When In3Ga2As5 (space group R3m) (+1.5% biaxial strain in the (0001) plane) is calculated with SevenNet-l3i5 (machine-learned potential), the energy relative to the unstrained cell is 3.549 meV/atom and the mean in-plane stress, positive in tension is 1.364 GPa. When Ga₃InP₃Sb (space group Pm, no. 6) is calculated with DFT-PBEsol, the bulk modulus is 68 GPa. We ran PET-MAD-S 1.6 (machine-learned potential) on ZnAg₂SiO₄ (space group Pc, no. 7) (biaxially strained by +3% in the (001) plane) and found that its volume is 13.3 Å³/atom. In the lab, unstrained ZnAg2SiO4 (Pc) shows a volume of 12.98 Å³/atom (diffraction). We ran PET-MAD-S 1.6 (machine-learned potential) on PtAlSi (space group F-43m) (remark: without LO-TO splitting) and found that its highest zone-center phonon frequency is 288 cm-1. We ran DFT (LDA) on hexagonal close-packed aluminum ([11̄00], [0001] shear strain component = +1.2%) (remark: without LO-TO splitting) and found that its highest zone-center phonon frequency is 329 cm-1. When Y2In (space group P63/mmc) (+2.4% uniaxial strain along [1-100]) is calculated with PET-OMat-S (machine-learned potential), the volume is 28.6 Å³/atom. Experimentally, unstrained Y2In (P63/mmc) has a volume of 28.26 Å³/atom (diffraction). We ran DFT (LDA) on AlB₂N₃ (space group I4̄m2, no. 119) (ε_biax = +1% in the (001) plane, all other strains zero) and found that its energy relative to the unstrained cell is 3.295 meV/atom and its mean in-plane stress, positive in tension is 7.215 GPa. When the rubidium potassium zirconium fluoride RbKZrF₆ (space group P312, no. 149) is calculated with PET-MAD-S 1.6 (machine-learned potential), the shear modulus (Hill average) is 8.79 GPa, the Young's modulus (Hill average) is 22.69 GPa, the elastic constant C11 is 47.20 GPa, the elastic constant C12 is 26.52 GPa, the elastic constant C13 is 12.08 GPa and the elastic constant C33 is 13.06 GPa.